First-principles data

Calculations on L10 CoPt with r²SCAN yield a density of states within about 0.4 eV of the Fermi energy of 0.826 states/eV per atom, a spin polarization near the Fermi level of -64.54 % and a maximum local spin moment of 2.170 μ_B. When CoPt (P4/mmm) is measured, the ordered moment is 1.7 μB (for Co, on a powder). Calculations on a neutral calcium vacancy defect (8-fold site) in Ca3YPt4 [No. 139] (calculated in a cell of 32 atoms) with r2SCAN+SOC yield a density of states within about 0.4 eV of the Fermi energy of 0.297 states/eV per atom. With vdW-DF-cx, we obtain for Zr substituting for Hf in HfMoN [P4/nmm] (25% Zr) a density of states within about 0.4 eV of the Fermi energy of 0.414 states/eV per atom. Calculations on YCu4Zn2 [No. 139] with r²SCAN yield a density of states within about 0.4 eV of the Fermi energy of 0.402 states/eV per atom. With HSE, we obtain for cobalt at the nickel position (12-fold site) in LaNi6Cu6 [No. 12] (1 in every 12 substituted) a density of states within about 0.4 eV of the Fermi energy of 0.265 states/eV per atom, a spin polarization near the Fermi level of -1.31 % and a maximum local spin moment of 1.882 μ_B. With r2SCAN+D3(BJ), we obtain for Y substituting for Th in ThOs2 [Fd-3m] (12.5% Y) a density of states within about 0.4 eV of the Fermi energy of 0.862 states/eV per atom. With GGA-PBEsol, we obtain for La4GeAsS2 [No. 10] a density of states within about 0.4 eV of the Fermi energy of 0.327 states/eV per atom. Calculations on a neutral In vacancy (8-fold site) in Y3ScIn4 [P4/mmm] (32-atom cell) with GGA-PBEsol yield a density of states within about 0.4 eV of the Fermi energy of 0.677 states/eV per atom. Calculations on neutral antisite iridium on the chromium sublattice in Cr2Ir3B5 [No. 44] (calculated in a cell of 50 atoms) with HISS yield a density of states within about 0.4 eV of the Fermi energy of 0.275 states/eV per atom. Calculations on FeCoNiGa [No. 119] with GGA-PBEsol yield a density of states within about 0.4 eV of the Fermi energy of 0.724 states/eV per atom, a spin polarization near the Fermi level of -43.98 % and a maximum local spin moment of 2.684 μ_B. With HSE, we obtain for a neutral iron vacancy defect in V6MoFe [No. 200] (calculated in a cell of 32 atoms) a density of states within about 0.4 eV of the Fermi energy of 0.862 states/eV per atom. Calculations on InSn [No. 187] with HSE (remark: doubtful) yield a density of states within about 0.4 eV of the Fermi energy of 0.441 states/eV per atom. Calculations on Y8Sn5Bi [No. 82] with GGA-PBEsol yield a density of states within about 0.4 eV of the Fermi energy of 0.660 states/eV per atom. Calculations on zirconium at the scandium position (8-fold site) in Sc4Pt2PdAg [No. 166] (1 in every 16 substituted) with HSE yield a density of states within about 0.4 eV of the Fermi energy of 0.513 states/eV per atom. With HISS, we obtain for MnCoFe6Pt2Ni6 [No. 8] a density of states within about 0.4 eV of the Fermi energy of 0.223 states/eV per atom, a spin polarization near the Fermi level of -22.99 % and a maximum local spin moment of 4.028 μ_B. Calculations on TiMnPd6 [No. 123] with r²SCAN yield a density of states within about 0.4 eV of the Fermi energy of 0.697 states/eV per atom, a spin polarization near the Fermi level of 0.11 % and a maximum local spin moment of 4.191 μ_B.